Computed values

When LaMnSi2 (Cmcm) (+2% biaxial strain in the (010) plane) is calculated with PBE, the calculated VBM–CBM gap is 0.00 eV. We ran PBE on SrPbHfTiO6 (I-4) and found that its calculated VBM–CBM gap is 2.57 eV. Experiment gives InN (P63mc) a bulk modulus of 125.5 GPa (powder, x-ray diffraction in a diamond-anvil cell). When zinc-blende indium nitride is calculated with r2SCAN, the B0 is 140 GPa. We ran MACE-MPA-0+D3(BJ) (machine-learned potential) on CaZrAg2Pb2 (P-62m) (at 2 GPa) and found that its mean atomic volume is 22.4 Å3/atom. When MnFeNiO4 (Imma) is calculated with PBEsol, the maximum distance from Fe to its first-shell neighbors is 1.900 Å. We ran r2SCAN+rVV10 on lithium calcium germanate (I-42m) (-1% biaxial strain in the (001) plane) and found that its electron effective mass is 0.48 m_e. In the lab, unstrained Li2O (Fm-3m) shows an electronic permittivity of 2.68 (infrared reflectivity) and a refractive index of 1.644 (at 589.3 nm, 293 K). We ran PBEsol on Li2O (Fm-3m) (+1.2% biaxial strain in the (001) plane) and found that its lowest zone-centre optic mode frequency (negative when imaginary) is 427.3 cm-1, its one-third of the trace of the high-frequency dielectric tensor is 2.938, its directionally averaged long-wavelength refractive index is 1.714 and its signed birefringence (nε − nω) is 0.000. Experimentally, MgSnN2 (alloy, Fm-3m) has a band gap of 2.3 eV. When MgSnN2 (P3m1) is calculated with HSE06, the calculated VBM–CBM gap is 0.73 eV. When PbSiBi2 (P3m1) is calculated with PBE (remark: doubtful), the N(E) within ~0.2 eV of EF is 0.272 states/eV per atom. We ran PET-OMat-S (machine-learned potential) on HfPdGe2Si2 (C2) (at 5 GPa) and found that its mean atomic volume is 15.8 Å3/atom. When CuSn2SbCl8 (P4mm) is calculated with HSE06, the calculated minimum vertical band gap is 1.274 eV. When MgTaNbO6 (P42nm) is calculated with LDA (remark: doubtful: it includes the strain energy of another functional's geometry), the enthalpy of formation is -3.16 eV atom⁻¹. When TlGaSeTe (Fmmm) is calculated with PBEsol, the calculated minimum vertical band gap is 0.330 eV. We ran PBE+rVV10L on PbSrNb2O6 (P4/mmm) (on the lattice of BaSrNb2O6) and found that its N(E) within ~0.2 eV of EF is 0.322 states/eV per atom. We ran HSE06@PBE on a freestanding sheet of ordered W0.5Mo0.5O3 (+2.4% uniaxial strain along a shortest lattice vector, other dimensions held) and found that its calculated VBM–CBM gap is 2.74 eV. When HgTe (F-43m) is measured, the shear modulus is 14.7 GPa and the Young's modulus is 39.4 GPa (290 K, Hill average from single-crystal stiffnesses). When HgTe (zinc blende, F-43m) is measured, the Debye temperature is 142 K (from elastic constants). When rock-salt mercury telluride is calculated with LDA, the N(E) within ~0.2 eV of EF is 0.508 states/eV per atom, the average band velocity magnitude at EF is 8.532 10⁵ m/s, the Hill-averaged shear modulus GH is 24.13 GPa, the VRH-averaged elastic modulus E is 66.12 GPa, the isotropic aggregate VS is 1.506 km/s and the Debye temperature from elastic constants is 171.5 K.